First-principles data

When Sc5CCl8 (C2/m) is calculated with r2SCAN, the mean atomic volume is 21.0 Å³/atom.
We ran r2SCAN on In2CuCa (Cmcm) and found that its mean atomic volume is 22.1 Å³/atom. In experiments on In2CuCa (Cmcm), the volume is 22.09 Å³/atom (diffraction).
When Ti4GaSn (P-6m2) is calculated with r2SCAN+rVV10, the mean atomic volume is 17.0 Å³/atom.
When γ-iron oxyhydroxide (Cmc21) is calculated with r2SCAN+U, the mean atomic volume is 9.3 Å³/atom. Experimentally, it has a volume of 9.32 Å³/atom (diffraction).
We ran HSE06 on BeNaSb (P63/mmc) and found that its mean atomic volume is 23.1 Å³/atom. As measured, it has a volume of 23.10 Å³/atom (diffraction).
When La2CoMnO6 (lanthanum cobalt manganite) (C2/m) is calculated with r2SCAN, the mean atomic volume is 11.7 Å³/atom.
We ran r2SCAN on Sc2GeP (I41/amd) and found that its mean atomic volume is 19.9 Å³/atom.
We ran HSE06 on Pt3ZnO6 (Cmmm) and found that its mean atomic volume is 11.1 Å³/atom.